First-principles data

PBEsol predicts that the iron zinc oxide Fe5ZnO8 in No. 216 (ε_[111] = +0.5%, uniaxial) (remark: not the ground state) has a net magnetic moment μ of 0.57 μB/atom. Measurements on unstrained Zn0.5Fe2.5O4 (alloy, spinel, Fd-3m) find a saturation moment per atom of 0.829 μB.

LDA gives a nanosheet of lanthanum zirconium bromide LaZrBr2 (strained +3.6% along both in-plane axes) a D(E) averaged from about 0.2 eV below to about 0.2 eV above EF of 1.264 states/eV per atom.

PBE+D3(BJ) gives the molybdenum rhenium sulfide Mo3ReS8 in No. 187 (under 0.5 GPa pressure) a D(E) averaged from about 0.4 eV below to about 0.4 eV above EF of 0.255 states/eV per atom.

PBE gives TaNbN2 in Pmm2 (+2% biaxial strain in the (010) plane) (remark: doubtful) a D(E) averaged from about 0.2 eV below to about 0.2 eV above EF of 0.052 states/eV per atom.

LDA gives the niobium molybdenum oxide Nb3MoO6 in No. 146 ((0001) plane strained biaxially by +1%) a computed bandgap of 0.00 eV.

PBE gives the titanium tantalum oxide TiTaO4 in No. 119 (under 12 GPa pressure) an average volume per atom of 11.3 Å^3/atom.

TPSS predicts that Hg2P3 in C2/m has a D(E) averaged from about 0.2 eV below to about 0.2 eV above EF of 0.159 states/eV per atom.

WC gives the zirconium molybdenum nitride Zr3Mo2N5 in No. 166 (under 6 GPa pressure) a D(E) averaged from about 0.2 eV below to about 0.2 eV above EF of 0.478 states/eV per atom.

rev-vdW-DF2 gives GaB5N5As in No. 156 an average volume per atom of 9.5 Å^3/atom.

r2SCAN gives the Hf-Co-Pt compound HfCoPt6 in No. 123 a D(E) averaged from about 0.4 eV below to about 0.4 eV above EF of 0.637 states/eV per atom and a maximum atom-resolved spin moment of 2.447 Bohr magnetons.

r2SCAN gives the iron chromium telluride FeCr2Te4 in No. 227 a D(E) averaged from about 0.4 eV below to about 0.4 eV above EF of 0.455 states/eV per atom, a spin polarisation near the Fermi level of 68.36 % and a maximum atom-resolved spin moment of 3.287 Bohr magnetons.

PBEsol predicts that gallium phosphide in No. 187 has an average volume per atom of 17.0 Å^3/atom. When GaP (F-43m) is measured, the volume is 20.24 Å³/atom (diffraction).